Simulation summary

PET-MAD-S 1.6 (machine-learned potential) predicts that BaYCu2Sn2 (P-3m1) has a formation energy of -0.59 eV per atom.

GGA-PBEsol predicts that Pb3SnCd2Te6 (P3m1) has a V/N of 30.8 Å³/atom.

PET-OMat-S (machine-learned potential) predicts that calcium indium telluride (CaIn2Te4) (I422) has a V/N of 35.0 Å³/atom.

GGA-PBEsol predicts that zirconium iron boride (ZrFe5B2) (Immm) has a net magnetic moment μ of 1.11 Bohr magnetons per atom.

r²SCAN predicts that Al3GaP4S12Se4 (P1) (+1% biaxial (001) strain at constant perpendicular cell length) has an average electron effective mass of 0.91 m_0.

PET-OMat-S (machine-learned potential) gives Cd6S2SeTe3 (P3m1) a formation energy of -0.51 eV per atom.

GGA-PBEsol predicts that SnGe2Si3N8 (Cc) has a calculated electronic band gap of 2.71 eV.

r²SCAN gives aluminum zirconium tantalum nitride (Al2ZrTaN4) (P2/m) a theoretical density of 8.065 g/cm³, a ⟨dNN⟩ of 2.084 angstrom, a lattice parameter along the a axis of 5.124 angstrom, a unit-cell parameter b of 2.955 angstrom, a c-axis length of 5.472 angstrom and a lattice angle β of the conventional cell of 108.2 °.

PET-OMat-S+D3(BJ) (machine-learned potential) predicts that C4Cl3CoO4Ge (R3) has a V/N of 19.5 Å³/atom.

MS-PBEl predicts that tantalum disulfide (R-3m) (+2% [0001] uniaxial strain, lateral dimensions fixed) has a density of states within about 0.2 eV of the Fermi energy of 0.498 states/eV per atom.

HSE predicts that AgZn5Ga4 intermetallic (R-3m) (remark: doubtful: it includes the strain energy of another functional's geometry) has a formation energy of 0.03 eV per atom.

GGA-PBEsol predicts that CdTiSO6 (P-31c) has a minimum optical phonon frequency ω_min at the Γ point (imaginary modes negative) of 60.44 1/cm.

HSE predicts that LaCuAuGa2 intermetallic (I-4m2) has an incompressibility of 90 GPa.

GGA-PBEsol predicts that Fe6PtPd intermetallic (Fm-3m) (+1.5% [001] uniaxial strain, lateral dimensions fixed) has a density of states within about 0.2 eV of the Fermi energy of 1.090 states/eV per atom, a spin polarisation of the electronic states near the Fermi level of -63.24 %, a largest local magnetic moment (spin contribution) of 2.647 Bohr magnetons, a magnetocrystalline anisotropy per atom (positive favours an easy axis over an easy plane) of -0.030 meV atom⁻¹, a K_MCA (> 0 for an easy axis) of -0.377 MJ/m³ and an orbital contribution to the magnetic moment of the most magnetic element of 0.073 Bohr magnetons.

GGA-PBEsol predicts that Mg3Sn2S3Te2 (R3m) has a hole effective mass (harmonic mean over directions) of 0.399 m_0.

evGW0@r²SCAN predicts that Ga2Al2As3Sb (R3m) has a calculated lowest direct bandgap of 1.230 eV.

MACE-MPA-0 (machine-learned potential) gives palladium sulfide (Pd3S) (Cmcm) ((010)-plane biaxial strain: -1%) a strain energy per atom of 1.380 meV atom⁻¹ and an avg. in-plane stress (+ = tension) of -1.407 GPa.

In the lab, Co0.25Pt0.75 (Pm-3m) shows a saturation moment per atom of 0.7 μB. GGA-PBEsol predicts that CoPt3 (P4/nmm) has a net magnetic moment μ of 0.54 Bohr magnetons per atom.

MACE-MPA-0 (machine-learned potential) predicts that La2Cu2AlInGa4 (Pmm2) has a V/N of 20.3 Å³/atom.

GGA-PBEsol gives CoPd3 intermetallic (R-3m) (P = 15 GPa) a V/N of 12.9 Å³/atom.

GGA-PBEsol predicts that scandium aluminum gallium oxide (Sc6AlGaO) (P4_2/mmc) has an incompressibility of 86 GPa.

HSE gives lanthanum indium germanide (La3In2Ge4) (C2/m) a density of states within about 0.2 eV of the Fermi energy of 0.336 states/eV per atom.

GGA-PBEsol predicts that lithium lead selenide (Li2Pb2Se3) (C2/m) has a theoretical density of 6.382 g/cm³, a ⟨dNN⟩ of 2.606 angstrom, a unit-cell parameter b of 4.321 angstrom, a c-axis length of 6.850 angstrom, a lattice angle β of the conventional cell of 117.3 ° and an average of the 5 shortest interatomic distances from the Pb site of 3.013 angstrom.

Experiment gives C3H5N9 (P-1) at ambient pressure a volume of 9.92 Å³/atom (150 K, diffraction). r²SCAN+D3(BJ) predicts that C3H5N9 (P-1) (at 1.5 GPa) has a V/N of 8.8 Å³/atom.

DFT-LDA predicts that niobium ruthenium germanide (NbRu5Ge4) (P4/mmm) has a V/N of 13.7 Å³/atom.

GGA-PBEsol predicts that CoIrSi (P63/mmc) has a density of states within about 0.2 eV of the Fermi energy of 0.672 states/eV per atom.

GGA-PBEsol predicts that lanthanum palladium oxide (La4PdO7) (C2/m) ([100] axis strained uniaxially by -3%) (remark: doubtful: the gap is so narrow that the bands may be inverted) has an average electron effective mass of 0.47 m_0.

TM gives Ag2CdSiSe2Te2 (Cm) (remark: doubtful: it includes the strain energy of another functional's geometry) an energy relative to the Fmm2 ordering of -5.132 meV atom⁻¹.

optB86b-vdW gives titanium tantalum vanadium carbide (Ti2TaV3C4) (P-3m1) a net magnetic moment μ of 0.18 Bohr magnetons per atom.

GGA-PBEsol predicts that RhNi4 intermetallic (I4/mmm) ((001)-plane biaxial strain: +2%) has a lattice parameter along the a axis of 2.584 angstrom, a c-axis length of 16.90 angstrom, a theoretical density of 9.939 g/cm³, a ⟨dNN⟩ of 2.464 angstrom, a smallest first-neighbour distance of nickel of 2.431 angstrom and a d_max from Ni to its first coordination shell of 2.584 angstrom.

HSE predicts that Al2Ga2BP5 (R3m) (R3m ordering, 14% unlike pairs) has a V/N of 18.6 Å³/atom.

GFN1-xTB (tight binding) gives tetradymite-type Bi2Se2Te ((11-20)-plane biaxial strain: +3%) a strain energy per atom of 7.599 meV atom⁻¹ and an avg. in-plane stress (+ = tension) of 1.356 GPa.